First-principles data

| Compound | Space group | Case | Functional | Remark | Result | experiment |
|---|---|---|---|---|---|---|
| HfTiN2 | P4/mmm | +3% equibiaxial strain in (001) | PET-OMat-S (machine-learned potential) | without LO-TO splitting | maximum zone-center phonon frequency (no LO-TO splitting) 555 cm⁻¹ | - |
| KLiTa2O6 | R3 | - | HSE06@PBE | - | theoretical energy band gap 4.67 eV | - |
| Mg3Cd5O8 | Pm | - | SevenNet-0 (machine-learned potential) | - | frequency of the lowest Γ-point optical mode (negative values denote imaginary frequencies) 51.53 cm⁻¹ | - |
| Co3NiSi8 | R-3m | +1% equibiaxial strain in (10-10) | PET-OMat-S (machine-learned potential) | - | average volume per atom 13.0 Å^3/atom | - |
| K3Cu3As2 | R-3m | +1.5% equibiaxial strain in (0001) | DFT-LDA | - | hole eff. mass (directional harmonic avg.) 0.732 m_0; energy relative to the unstrained structure 1.694 meV/atom; mean in-plane normal stress in the tension-positive convention 0.774 GPa | - |
| HfC | P63mc | - | GGA-PBEsol | - | average volume per atom 14.2 Å^3/atom | - |
| rock-salt SnSe | Fm-3m | -2.4% equibiaxial strain in (110) | GGA-PBE | - | average volume per atom 26.9 Å^3/atom | unstrained SnSe (Fm-3m): volume = 27.27 Å³/atom (diffraction) |
| GeSiO4 | P321 | -0.8% equibiaxial strain in (0001) | GGA-PBE | - | electron band mass 0.57 m_0 | - |
| lithium formate monohydrate (LiCH3O3) | - | -1.5% (001) biaxial strain, out-of-plane dimension fixed | MACE-MPA-0+D3(BJ) (machine-learned potential) | without LO-TO splitting | maximum zone-center phonon frequency (no LO-TO splitting) 3402 cm⁻¹ | - |
| AuBiO2 | P4mm | - | DFT-LDA | doubtful: the average over energy may be far from the value at the Fermi level itself, and can even change the other way | N(E) within ~0.2 eV of EF 0.209 states/eV per atom | - |
| NbZrSi2O8 | I-4m2 | - | SevenNet-l3i5 (machine-learned potential) | - | elastic tensor component C44 89.49 GPa; Poisson's ratio (Hill) 0.322; polycrystalline P-wave velocity 8.333 km s⁻¹; S-wave velocity of the polycrystalline material 4.273 km s⁻¹; Debye characteristic temperature from elastic data 639.4 K | - |
| NaCu3Cr2F12 | Cmmm | - | PBE+U | - | unit-cell edge length a 6.711 Å; b-axis lattice constant 7.243 Å; c lattice constant 9.504 Å | - |
| MgSnN2 | R3m | - | DFT-LDA | without LO-TO splitting | maximum zone-center phonon frequency (no LO-TO splitting) 681 cm⁻¹ | - |
| ScBP2 | P-3m1 | -1.5% uniaxial strain parallel to [0001] | PBE+D3(BJ) | - | average lateral strain 0.312 % | - |
| FeRh3AsP2 | Pnma | - | GGA-PBE | - | unit-cell edge length a 11.55 Å; b-axis lattice constant 3.358 Å; c lattice constant 10.12 Å | - |
| Bi2S3 | - | sheet, +2.4% biaxial strain in its plane | SevenNet-0 (machine-learned potential) | - | frequency of the lowest Γ-point optical mode (negative values denote imaginary frequencies) 27.83 cm⁻¹ | - |
| shandite-type Ni3Sn2S2 | R-3m | - | GGA-PBEsol | - | unit-cell edge length a 5.421 Å; c lattice constant 13.04 Å; volumetric mass density 7.172 g/cc; mean nearest-neighbour distance 2.315 Å; shortest bond length from S to its first coordination sphere 2.164 Å; longest S–neighbour distance in the first coordination sphere 2.164 Å | a = 5.459, c = 13.169 Å (diffraction), density = 6.97 g/cm³ (rhombohedral, calculated from X-ray cell) |
| BiSbN2F2 | - | 2D slab | r2SCAN+rVV10 | - | ionisation energy 6.58 eV | - |
| Al4PAs2Sb | Pm | - | DFT-LDA | - | hole eff. mass (directional harmonic avg.) 0.359 m_0 | - |
| RbC8 | Fddd | +2.4% uniaxial strain along [010] | revPBE+D3(BJ) | doubtful | N(E) within ~0.4 eV of EF 0.187 states/eV per atom | - |
| Zn3As2S2Cl8 | C2/m | under 4 GPa pressure | GLLB-SC | - | theoretical energy band gap 3.94 eV | - |
| Al2CS | P3m1 | - | GGA-PBE | doubtful | hole eff. mass (directional harmonic avg.) 0.522 m_0 | - |
| Ta4NbN5 | P-6m2 | - | PET-MAD-S 1.6 (machine-learned potential) | - | E_f -1.35 eV per atom | - |
| Mg3CdO4 | Pm-3m | - | MACE-MPA-0 (machine-learned potential) | - | average volume per atom 11.0 Å^3/atom | - |